Simulation summary

According to HSE06 hybrid DFT, LiY3S3Te2 (P-62m, #189) has a theoretical E_gap of 2.39 eV. At the GGA-PBE level, a (010)-oriented surface of baddeleyite-type hafnium oxide (5.2 Å thick film) shows a VBM depth below vacuum of 3.89 eV. At the HSE06@PBE level, Al3Ga2P3As2 (Cm) shows a theoretical widest DOS gap near the Fermi level E_F of 1.914 eV and a theoretical HOMO-LUMO energy gap ΔE_HL of 1.914 eV. At the GGA-PBEsol level, a (0001)-oriented surface of hcp titanium (13.8 Å thick film) shows an average nearest-neighbor distance ⟨d_NN⟩ of 2.747 Å, a distance between the top and bottom atomic planes of the slab of 11.25 Å and a shortest nearest-neighbor distance of 2.714 Å. According to GGA-PBE, strontium titanate (SrTiO3) (P4mm, #99) has an average ε_∞ of 6.002 and a directionally averaged long-wavelength refractive index of 2.450. In the lab, SrTiO3 (Pm-3m) shows an electronic permittivity of 6.1 (from refractive index squared). In the lab, SrTiO3 (cubic perovskite, Pm-3m) shows a refractive index of 2.38 (single crystal, n0). According to r2SCAN meta-GGA, a (11-20)-oriented surface of CdZrCSe (P3m1, #156) (4.0 Å thick film) has a theoretical E_gap of 1.46 eV. At the r2SCAN meta-GGA level, Cd2Zn2TeSe3 (R3m, #160) (remark: doubtful: it includes the strain energy of another functional's geometry) shows an enthalpy of formation of -0.65 eV/atom. At the HSE06@PBE level, lutetium aluminum gallium oxide (LuAlGa2O6) (Cm, #8) shows a theoretical E_gap of 4.52 eV. According to SevenNet-l3i5 (machine-learned potential), a neutral O vacancy (site 2 of 3) in NaLiTaNbO6 (C2) (30-atom cell, from the pure elements) has an E_f of 5.72 eV. At the GGA-PBE level, FePt2Ni intermetallic (Pmmm, #47) (remark: doubtful: it includes the strain energy of another functional's geometry) shows an enthalpy of formation of -0.18 eV/atom. At the r2SCAN meta-GGA level, magnesium zinc oxide (MgZnO2) (C2/m, #12) shows a theoretical widest DOS gap near the Fermi level E_F of 2.959 eV and a theoretical HOMO-LUMO energy gap ΔE_HL of 2.959 eV. When Mg0.5Zn0.5O (alloy) is measured, the band gap is 4.5 eV (film). According to GGA-PBE, Ru5Pt3 intermetallic (Pmm2, #25) has a density of states N(E) averaged over approximately E_F ± 0.4 eV of 1.196 states/eV per atom. At the DFT-LDA level, the (110) surface of GaAlN2 (P4/mmm) (6.2 Å film) shows an electron affinity (EA) of 4.33 eV. At the GGA-PBEsol level, a (010)-oriented surface of ruthenium iridium germanide (RuIrGe2) (Pmn2_1, #31) (17.6 Å thick film) shows a γ_surf of 2.42 J m-2. According to r2SCAN meta-GGA, tantalum niobium phosphide (TaNbP2) (Cm, #8) has an a-axis length of 11.90 Å, a lattice constant b of 3.331 Å, a c of 6.660 Å and an angle β between the conventional lattice vectors a and c of 106.3 degrees. At the WC level, a (001)-oriented surface of TiWAl intermetallic (Fmm2, #42) (20.9 Å thick film) (remark: doubtful: it includes the strain energy of another functional's geometry) shows a γ_surf of 2.38 J m-2. At the DFT-LDA level, Sc incorporated on the Ti sublattice (site 1 of 3) in tungsten titanium silicide (WTi3Si4) (Pmm2, #25) (site fraction 1/12) shows a density of states N(E) averaged over approximately E_F ± 0.4 eV of 0.609 states/eV per atom. At the GGA-PBEsol level, ZrTaAlC (P-3m1) (remark: doubtful: it includes the strain energy of another functional's geometry) shows an enthalpy of formation of -0.62 eV/atom. According to GGA-PBE, a (11-20)-oriented surface of wurtzite cadmium sulfide (P6_3mc, #186) (6.2 Å thick film) has a VBM depth below vacuum of 6.06 eV. Experiment gives CdS (P63mc) an ionisation energy of 7.26 eV (photoemission). At the revPBE level, a (11-20)-oriented surface of mercury zinc selenide (HgZnSe2) (P3m1, #156) (4.1 Å thick film) shows a VBM depth below vacuum of 5.61 eV. According to GGA-PBE, a neutral Ga-site vacancy in gallium aluminum sulfide (GaAlS3) (P-1, #2) (30-atom supercell) has a theoretical widest DOS gap near the Fermi level E_F of 0.944 eV and a theoretical HOMO-LUMO energy gap ΔE_HL of 0.150 eV. At the rev-vdW-DF2 level, a 2D sheet of boron nitride (BN) (Fmm2, #42) (5L) shows an energy of cleavage of 0.32 J m-2. According to GGA-PBE, Na7W intermetallic (Pm-3, #200) has a mixing enthalpy (reference states: Na and W, both in space group Pm-3n) of 813.5 meV/atom. According to GGA-PBE, a (100)-oriented surface of Pd2Ni3 intermetallic (C2/m, #12) (7.4 Å thick film) has an E_vac − E_F of 4.88 eV. According to DFT-LDA, a (100)-oriented surface of aluminum gallium phosphide (Al2Ga3P5) (I-4m2, #119) (7.8 Å thick film) has a VBM depth below vacuum of 5.65 eV. At the GGA-PBEsol level, a (001)-oriented surface of nickel (Ni) (Fm-3m, #225) (13.9 Å thick film) shows a magnetic moment of 0.62 μ_B/atom. At the GGA-PBEsol level, BeTa2 intermetallic (I4/mcm, #140) shows an enthalpy of formation of -0.15 eV/atom. At the PBE+D3(BJ) level, a 2D sheet of indium gallium selenide (InGaSe3) (R3m, #160) (2L) (remark: doubtful) shows an E_vac − E_F of 6.15 eV. According to PET-OMat-S (machine-learned potential), PtAl3 intermetallic (Pm-3m, #221) has a mean atomic volume of 15.1 Å^3/atom. According to GGA-PBEsol, lutetium scandium sulfide (LuScS2) (P4/mmm, #123) has a theoretical E_gap of 0.00 eV. At the GGA-PBE level, a (11-20)-oriented surface of hafnium zirconium nitride (HfZrN2) (P-6m2, #187) (9.4 Å thick film) (remark: doubtful: it includes the strain energy of another functional's geometry) shows a γ_surf of 2.58 J m-2. According to r2SCAN+rVV10, lithium orthovanadate (Li3VO4) (Pmn2_1, #31) (remark: doubtful) has a CBM effective mass of 7.42 m₀.